First-principles data

1. Al5As3O3 (Pmm2): LDA calculated E_g 0.00 eV
2. orthorhombic ordered In0.5Ga0.5P (Cmmm), under 6 GPa: PBEsol (remark: without LO-TO splitting) highest-frequency Γ mode without LO–TO splitting 413 1/cm [observed: In0.5Ga0.5P (alloy, F-43m) at ambient pressure: highest zone-centre phonon = 372 cm⁻¹ (infrared transmission)]
3. tetragonal ordered Ta0.5Nb0.5Pd (P4/mmm): optB88-vdW (remark: doubtful) mean carrier speed at the Fermi energy 4.581 10⁵ m/s
4. cubic Ni6BSn2 (Fm-3m): HSE06 ΔE_f -0.24 eV atom⁻¹